Simulation summary

Crystal & Functional & Calculated largest gap near E$_F$ [eV] & Calculated gap between the highest occupied and lowest unoccupied levels [eV] & observed \\
\hline
orthorhombic MgN$_2$Si & vdW-DF-cx & 4.292 & 4.292 & band gap = 5.6 eV (wurtzite-type superstructure, orthorhombic, powder, X-ray absorption and emission spectroscopy) \\